molybdenum (Mo) (uniaxial [110] strain of +1%) was studied in LDA, where its density of states within about 0.2 eV of the Fermi level equals 0.628 states/eV per atom, its mean Fermi velocity equals 8.120 10⁵ m/s, its Drude plasma energy (mean over directions) equals 9.015 eV, its resistivity times mean free path, ρλ (mean over directions) equals 5.728 10⁻¹⁶ Ω m², its energy relative to the unstrained cell equals 1.467 meV/atom and its uniaxial stress, positive in tension equals 3.192 GPa. As measured, Mo (Im-3m) has a product of resistivity and mean free path of 7.7 10⁻¹⁶ Ω m² (film, 295 K, by Fuchs' model, Fuchs-Sondheimer fit of resistivity against thickness). As measured, unstrained Mo (Im-3m) has a plasma energy of 7.5 eV.
Within WC, ordered Hf1.5Zr0.5NS (space group P3m1, no. 156) (keeping the Hf3ZrC2S2 lattice) is found to have a density of states within about 0.2 eV of the Fermi level of 0.419 states/eV per atom.
B33 TiNi was studied in PBEsol, where its density of states within about 0.2 eV of the Fermi level equals 0.680 states/eV per atom and its mean Fermi velocity equals 2.147 10⁵ m/s.
Within HSE06, TaPd2 (space group Immm) (remark: doubtful: the average over energy may be far from the value at the Fermi level itself, and can even change the other way) is found to have a density of states within about 0.2 eV of the Fermi level of 0.454 states/eV per atom.
Within PBEsol, HfRuTi2N2 (space group Pm) is found to have a density of states within about 0.2 eV of the Fermi level of 0.533 states/eV per atom, a shear modulus (Hill average) of 104.0 GPa, a Young's modulus (Hill average) of 270.1 GPa, a Drude plasma energy (mean over directions) of 3.237 eV, a resistivity times mean free path, ρλ (mean over directions) of 14.87 10⁻¹⁶ Ω m² and a Poisson's ratio (Hill average) of 0.298.
GaAuSrBa (space group R3m, no. 160) (keeping the BaSrIrGa lattice) was studied in vdW-DF3-opt1, where its density of states within about 0.2 eV of the Fermi level equals 0.912 states/eV per atom and its mean Fermi velocity equals 2.870 10⁵ m/s.
Within LDA, aluminum diboride (AlB2) (space group P6/mmm, no. 191) (uniaxial [0001] strain of -1%) is found to have a density of states within about 0.2 eV of the Fermi level of 0.118 states/eV per atom, an energy relative to the unstrained cell of 1.156 meV/atom and a uniaxial stress, positive in tension of -4.559 GPa.
TiIr2Ga (space group P4/mmm) was studied in HSE06, where its density of states within about 0.2 eV of the Fermi level equals 0.260 states/eV per atom and its mean Fermi velocity equals 8.449 10⁵ m/s.
Within r2SCAN, Al3NiLa4 (space group Pmm2, no. 25) is found to have a density of states within about 0.2 eV of the Fermi level of 0.945 states/eV per atom.
Within r2SCAN, WV (space group P4/nmm, no. 129) is found to have a density of states within about 0.2 eV of the Fermi level of 0.864 states/eV per atom, a mean Fermi velocity of 5.012 10⁵ m/s, a Drude plasma energy (mean over directions) of 7.196 eV, a Drude plasma energy (in the basal plane) of 7.177 eV, a Drude plasma energy (along c) of 7.232 eV and a resistivity times mean free path, ρλ (mean over directions) of 5.960 10⁻¹⁶ Ω m².
Within HSE06, V2H (space group C222) is found to have a density of states within about 0.2 eV of the Fermi level of 0.468 states/eV per atom and a mean Fermi velocity of 4.647 10⁵ m/s.
AlLuSi (space group Cmcm, no. 63) was studied in HLE17, where its density of states within about 0.2 eV of the Fermi level equals 0.245 states/eV per atom.